Simulation summary

When monoclinic CoSnBiSb [Pm] is calculated with DFT-PBEsol, the mass per unit volume is 7.282 g/cm^3, the mean nearest-neighbour distance is 2.567 Å, the unit-cell edge length a is 7.368 Å, the unit cell dimension b is 4.270 Å, the c-axis lattice parameter is 7.371 Å and the lattice parameter β (conventional cell) is 90.71 degrees.
We ran DFT (r2SCAN) on tetragonal Pb2LiCuS2F2 [P-4m2] (biaxially strained by -3.6% in the (001) plane, cell otherwise fixed) and found that its electron effective mass m* is 0.42 m0.
We ran DFT (r2SCAN) on tetragonal Ti3Ni4 [I4/mmm] and found that its mass per unit volume is 6.922 g/cm^3, its mean nearest-neighbour distance is 2.495 Å, its unit-cell edge length a is 3.080 Å, its c-axis lattice parameter is 19.13 Å and its mean first-shell distance at the Ni site is 2.643 Å.
We ran DFT (r2SCAN) on orthorhombic PtPd3Ni2Si3 [Amm2] ((001) biaxial strain, ε = +1.5%) and found that its unit-cell edge length a is 3.629 Å, its unit cell dimension b is 10.71 Å, its c-axis lattice parameter is 6.180 Å, its mass per unit volume is 9.902 g/cm^3, its mean nearest-neighbour distance is 2.363 Å and its shortest bond length from Pd to its first coordination sphere is 2.358 Å.
We ran DFT (r2SCAN) on NiGe2 [C2/m] (+1.5% uniaxial strain along [100]) and found that its V/N is 15.1 A^3/atom.
When cubic tricalcium tungstate (Ca3WO6) [Fm-3m] is calculated with mBJ, the calculated VBM–CBM gap is 3.95 eV. Experimentally, Ca3WO6 (P21/c) has a band gap of 3.6 eV (powder, diffuse reflectance).
When Na3InCl6 [R-3] is calculated with WC, the softest optical mode frequency at q = 0 (negative if unstable) is 72.41 1/cm.
We ran DFT (r2SCAN) on tetragonal NiIr2Ge2 [P4/mbm] (P = 5 GPa) and found that its calculated VBM–CBM gap is 0.00 eV.
We ran HSE06+D3(BJ) on orthorhombic VW3Se8 [Pmm2] ((010) biaxial strain, ε = -1.5%) and found that its density of states within about 0.4 eV of the Fermi energy is 0.171 states/eV per atom.
We ran DFT (r2SCAN) on rhombohedral CaGeS2O8 [R-3m] and found that its mh* (harmonic average over directions) is 1.375 m0.
When rhombohedral In6AlP5Sb2 [R3m] is calculated with DFT-PBEsol, the V/N is 27.1 A^3/atom.
When orthorhombic K2BaIrO5 [Immm] ((001) biaxial strain, ε = -0.5%) is calculated with vdW-DF-cx, the density of states within about 0.2 eV of the Fermi energy is 0.736 states/eV per atom.